DFT results

In₆NP₄As in R3, under biaxial strain of +2% in the (0001) plane, other dimensions fixed by SevenNet-l3i5+D3(BJ) (machine-learned potential) (remark: without LO-TO splitting) → ω_max(Γ) 374 cm-1
Rb₂TlPO₄ in Imm2 by MACE-MPA-0 (machine-learned potential) (remark: without LO-TO splitting) → ω_max(Γ) 948 cm-1
CaYAgSe₃ in Cmcm by DFT-r2SCAN (remark: without LO-TO splitting) → ω_max(Γ) 207 cm-1
MgAlNS in P4/mmm by DFT-PBEsol (remark: without LO-TO splitting) → ω_max(Γ) 519 cm-1
BaAg2SiS4 in I222 by DFT-r2SCAN (remark: without LO-TO splitting) → ω_max(Γ) 510 cm-1
Cu₃Ir₄Ge₂ in P-3m1 by MACE-MPA-0 (machine-learned potential) (remark: without LO-TO splitting) → ω_max(Γ) 215 cm-1
4H-silicon carbide by DFT-PBEsol (remark: without LO-TO splitting) → ω_max(Γ) 908 cm-1; vs experimental value: SiC (3-layer polytype, F-43m): highest zone-centre phonon = 795 cm⁻¹ (Raman)
BiSbIn₂O₆ in Pmn2₁, uniaxial strain ∥ [001]: +2% by DFT-PBEsol (remark: without LO-TO splitting) → ω_max(Γ) 556 cm-1
ordered Hg₀.₂₅Zn₀.₇₅S₀.₇₅Te₀.₂₅ in R3m, uniaxial strain ∥ [1-100]: -1.6% by Stillinger-Weber (force field) (remark: without LO-TO splitting) → ω_max(Γ) 456 cm-1
RbK₂LuBr₆ in R3 by MACE-MPA-0 (machine-learned potential) (remark: without LO-TO splitting) → ω_max(Γ) 155 cm-1
ordered Mg₀.₂Cd₀.₈O in I-4 by DFT-r2SCAN (remark: without LO-TO splitting) → ω_max(Γ) 518 cm-1
cubic CsCdCl3 in Pm-3m, +1.5% biaxial strain in the (001) plane by DFT-PBEsol (remark: without LO-TO splitting) → ω_max(Γ) 247 cm-1
ordered W₀.₂₅Mo₀.₇₅S₀.₂₅Se₁.₇₅ in P3m1, at p = 6 GPa by PET-OMAD-S+D3(BJ) (machine-learned potential) (remark: without LO-TO splitting) → ω_max(Γ) 447 cm-1
Li₅NbO₅ in C2/m by DFT-PBEsol (remark: without LO-TO splitting) → ω_max(Γ) 721 cm-1
sodium tin bromide (NaSnBr₃) in Cmc2₁ by r²SCAN+rVV10 (remark: without LO-TO splitting) → ω_max(Γ) 192 cm-1
Zr₄RhCu in Cmmm by DFT-HSE06 (remark: without LO-TO splitting) → ω_max(Γ) 232 cm-1
BaSr₂NiO₄ in C2/c, at p = 7.5 GPa by MACE-MPA-0+D3(BJ) (machine-learned potential) (remark: without LO-TO splitting) → ω_max(Γ) 571 cm-1
ordered AgAlS₀.₅Te₀.₅Se in C2, under biaxial strain of +1% in the (001) plane, other dimensions fixed by DFT-r2SCAN (remark: without LO-TO splitting) → ω_max(Γ) 399 cm-1
ordered GaP₀.₂₅As₀.₂₅Sb₀.₅ in P-4m2, cell parameters taken from In₄PAsSb₂ by DFT-r2SCAN (remark: without LO-TO splitting) → ω_max(Γ) 259 cm-1
CdHe2TiF6 in Fm-3m by r²SCAN+D3(BJ) (remark: without LO-TO splitting) → ω_max(Γ) 670 cm-1
BaSr2O3 in Immm by MACE-MPA-0 (machine-learned potential) (remark: without LO-TO splitting) → ω_max(Γ) 327 cm-1
InMnVCl6 in P312 by DFT-PBEsol (remark: without LO-TO splitting) → ω_max(Γ) 297 cm-1
Ni₂CuAl in I4/mmm, biaxially strained by -0.5% in the (001) plane by PET-OMat-S (machine-learned potential) (remark: without LO-TO splitting) → ω_max(Γ) 325 cm-1
LaSF in P63/mmc by DFT-PBEsol (remark: without LO-TO splitting) → ω_max(Γ) 332 cm-1